Calculated properties

Q: What does r2SCAN give for LaMg11Ag (C2/m)?
A: The wavelength (dip in reflectance) is 510 nm and the reflectance (dip in reflectance) is 71 %.

Q: What does r2SCAN shifted to the HSE06 gap give for Ba2 O6 Os1 (Fm-3m)?
A: The refractive index at long wavelengths is 2.39, the electronic permittivity is 5.73, the refractive index at 589 nm is 2.68, the onset of direct absorption at 1 per μm is 2.60 eV, the computed onset above band gap is 0.36 eV and the onset of direct absorption at 10 per μm is 2.78 eV.

Task: estimate the r2SCAN+U result for Mg1 Mn1 O8 Se2 (I-4m2).
Answer: distance to the next valence band of its spin 0.13 eV

Q: What does r2SCAN give for CuInZrS3 (P21/m)?
A: The shear modulus is 16.3 GPa, the Young's modulus is 43.2 GPa, the Poisson ratio is 0.32, the density is 4.59 g/cm³, the hydrostatic bulk modulus is 36.7 GPa and the universal anisotropy index is 6.2.

Task: estimate the HSE06 result for tricadmium silicate (P4/nmm).
Answer: computed band gap 2.52 eV

Task: estimate the HSE06 result for Ac3 O8 Pm1 Rb4 (R-3m) (remark: 4f levels left out).
Answer: computed band gap with spin-orbit coupling 4.01 eV

Q: What does r2SCAN give for HfNiPdAl (P63mc)?
A: The mean interband ε2 from 800 to 2500 nm is 22.

Task: estimate the r2SCAN result for In6 Mg5 (P-1).
Answer: formation energy -0.11 eV/atom

Q: What does r2SCAN give for Ag5 Ca2 F12 (P-1)?
A: The bulk over shear modulus is 3.17, the longitudinal sound speed is 3.30 km/s, the transverse sound speed is 1.56 km/s, the mean sound speed is 1.75 km/s, the Debye temperature is 215 K and the minimum lattice thermal conductivity is 0.61 W/(m K).

Task: estimate the r2SCAN result for Ba2 O6 Pd1 Sc1 (Fm-3m).
Answer: mean Bader charge (Ba) 1.59 e, mean Bader charge (Pd) 1.63 e, mean Bader charge (Sc) 2.07 e and mean Bader charge (O) -1.14 e

Q: What does r2SCAN+U+rVV10 give for Cl8 K3 Mn1 Na3 (R-3m)?
A: The mean spins with what they induce (Mn) is 5 μB.

Task: estimate the r2SCAN+rVV10 result for Sb2 Sn1 Te3 Y6 (C2/m).
Answer: resistivity times mean free path along worst axis 27.7 ×10⁻¹⁶ Ω m²

Task: estimate the r2SCAN result for Bi4 Cu3 O14 V2 (P-1).
Answer: volume 13.4 Å³/atom
As measured, Bi4 Cu3 O14 V2 (P-1) has a volume of 13.40 Å³/atom (293 K, diffraction).

Task: estimate the r2SCAN result for Ni3Sn-type Ti<sub>3</sub>In (remark: metallic, and in good metals electrons carry most of the heat).
Answer: electronic thermal conductivity by Wiedemann Franz at 300 K 10 W/(m K), bulk over shear modulus 2.35, longitudinal sound speed 5.53 km/s, transverse sound speed 2.88 km/s, mean sound speed 3.22 km/s, Debye temperature 366 K and minimum lattice thermal conductivity 0.91 W/(m K)

Task: estimate the r2SCAN+U result for Ba2MnTiO6 (R-3m).
Answer: hole mass (in the ab plane) 3.1 m_e and hole mass (along c) 3.7 m_e

Task: estimate the r2SCAN result for B2 La3 Ni13 (P6/mmm).
Answer: largest spin moment within a sphere 0.47 μB